ordered Sc0.375In0.375Ga0.25N in No. 12, carbon dopant on a nitrogen site (C_N) (site 5 of 5), 1 in every 24 substituted by DD-r²SCANH (remark: doubtful) => computed widest gap in the density of states around EF 1.235 eV
MnHfF6 in No. 225, yttrium dopant on a hafnium site (Y_Hf), 1 in every 4 substituted by r²SCAN+rVV10 => computed widest gap in the density of states around EF 3.111 eV
tetragonal SrTiO3 in I4/mcm by r2SCAN meta-GGA => computed widest gap in the density of states around EF 2.310 eV, computed occupied-unoccupied gap 2.310 eV [observed: band gap = 3.22 eV (perovskite, single crystal, 8 K, photoluminescence)]
AgInSeO5 in No. 15, neutral missing oxygen atom (v_O) (3-fold site), cell size N_atoms = 32 by HSE06 hybrid DFT => computed widest gap in the density of states around EF 2.407 eV, computed occupied-unoccupied gap 2.407 eV